{"formula": "RuAl₈", "case": "(100) film, ~13 Å thick ({110} of the parent cubic lattice), outermost Al replaced by Ti", "xc": "DFT (r2SCAN)", "theoretical band gap [eV]": 0.00}
{"formula": "Mn₂CoNi", "sg": "I4̄m2", "case": "(100)-oriented surface, 5.2 Å thick film", "xc": "hybrid DFT (HSE06)", "theoretical band gap [eV]": 0.00}
{"formula": "BaCaCdAs₂", "sg": "Cmc2₁", "case": "(100)-oriented surface, 4.4 Å thick film", "xc": "HISS", "theoretical band gap [eV]": 1.34}
{"formula": "RuCo₄AlSi₄", "sg": "Amm2", "xc": "DFT (r2SCAN)", "theoretical band gap [eV]": 0.00}
{"formula": "Sc4Ga2O", "case": "(100) film, about 8 Å thick (on the ordered crystal's own axes)", "xc": "HISS", "theoretical band gap [eV]": 0.00}
{"formula": "beta-AgGaO₂", "case": "(100)-oriented surface, 8.2 Å thick film", "xc": "hybrid DFT (HSE06)", "theoretical band gap [eV]": 1.67, "observed": "bulk AgGaO2 (β, cristobalite structure, Pna21): band gap 2.18 eV"}
{"formula": "Sc3CoAl3Sn2", "sg": "P-62m", "case": "(10-10) surface, 12.0 Å film", "xc": "r2SCAN+rVV10", "theoretical band gap [eV]": 0.00}
{"formula": "TiMoSe₄", "sg": "C2/m", "case": "sheet, 1L", "xc": "HSE06+D3(BJ)", "theoretical band gap [eV]": 0.00}
{"formula": "PdSeO₃", "sg": "C2/m", "xc": "HISS", "theoretical band gap [eV]": 3.60, "observed": "PdSeO3 (P21/m): optical gap 2.71 eV (nanostructure, 2 layers, UV-vis absorption)"}
{"formula": "NbW", "sg": "Fd3̄m", "case": "(111)-oriented surface, 14.8 Å thick film", "xc": "HISS", "theoretical band gap [eV]": 0.00}
{"formula": "FePt₃", "sg": "P6₃/mmc", "case": "(101̄1)-oriented surface, 9.7 Å thick film", "xc": "hybrid DFT (HSE06)", "theoretical band gap [eV]": 0.00}
{"formula": "CuS", "sg": "F4̄3m", "xc": "PBEsol+DMFT", "theoretical band gap [eV]": 0.00}
{"formula": "CaAuAlGe", "sg": "R3m", "xc": "DFT (r2SCAN)", "theoretical band gap [eV]": 0.00}
{"formula": "La₃MnGaS₇", "sg": "P6₃", "xc": "hybrid DFT (HSE06)", "remark": "not the ground state", "theoretical band gap [eV]": 2.72}
{"formula": "TaWSi", "sg": "P6̄2m", "xc": "DFT (r2SCAN)", "theoretical band gap [eV]": 0.00}
{"formula": "Y₂Ni₂Se", "sg": "R3̄m", "case": "(101̄1)-oriented surface, 13.4 Å thick film", "xc": "PBEsol+DMFT", "theoretical band gap [eV]": 0.00}
{"formula": "CaZnOS", "sg": "P6₃mc", "case": "(112̄0)-oriented surface, 7.5 Å thick film", "xc": "DFT (r2SCAN)", "theoretical band gap [eV]": 3.37, "observed": "CaZnOS (P63mc): optical gap 4.5 eV (the peak of the host exciton's band, not its onset, at 10 K, by luminescence excitation spectroscopy, on a powder)"}
{"formula": "TaW2", "sg": "P63/mmc", "xc": "rMS-RPBEl", "theoretical band gap [eV]": 0.00}
{"formula": "Ba2ZnBi2", "sg": "Ibam", "xc": "HISS", "theoretical band gap [eV]": 0.68}
{"formula": "FeCu₈", "sg": "I4/mmm", "case": "(100)-oriented surface, 7.6 Å thick film", "xc": "HSE12", "remark": "not the ground state", "theoretical band gap [eV]": 0.00}
{"formula": "ZrTaN3", "sg": "Pnma", "case": "(100) surface, 11.4 Å film", "xc": "hybrid DFT (HSE06)", "theoretical band gap [eV]": 1.13}
{"formula": "NiAu₅", "case": "(100) film, ~13 Å slab cut parallel to {100} of the tetragonal parent structure, with Ag occupying the outermost Au sites", "xc": "DFT-PBEsol", "theoretical band gap [eV]": 0.00}
{"formula": "Ni₃C", "sg": "P6₃22", "xc": "r2SCAN+rVV10", "theoretical band gap [eV]": 0.00}
{"formula": "ScInS3", "sg": "Cmc21", "case": "sheet, 2 layers", "xc": "TM", "theoretical band gap [eV]": 2.08}
{"formula": "LaBr₂", "sg": "R3m", "case": "sheet, 2-layer", "xc": "vdW-DF-C09", "theoretical band gap [eV]": 0.00}
{"formula": "La₅RuSn₂", "sg": "Pbam", "case": "(010)-oriented surface, 6.2 Å thick film", "xc": "r2SCAN+D3(BJ)+SOC", "theoretical band gap [eV]": 0.00}
{"formula": "K₂Sn₃Te₅", "sg": "C2/m", "case": "(100)-oriented surface, 20.4 Å thick film", "xc": "hybrid DFT (HSE06)", "theoretical band gap [eV]": 0.53}
{"formula": "Ba2CN2BrI", "sg": "P1", "xc": "hybrid DFT (HSE06)", "theoretical band gap [eV]": 4.94}
{"formula": "VCuAl", "case": "(001) film, about 8 Å thick, with Ag for the outermost Cu", "xc": "HISS", "theoretical band gap [eV]": 0.00}
{"formula": "Ca₃Co₄Ga₂", "sg": "C2/m", "case": "(001)-oriented surface, 7.7 Å thick film", "xc": "hybrid DFT (HSE06)", "theoretical band gap [eV]": 0.00}
{"formula": "Zr₄ZnGa", "sg": "P4/mcc", "xc": "DFT-PBEsol", "theoretical band gap [eV]": 0.00}
{"formula": "Mo₂Cr", "sg": "P3̄m1", "case": "(0001)-oriented surface, 7.9 Å thick film", "xc": "DFT (r2SCAN)", "theoretical band gap [eV]": 0.00}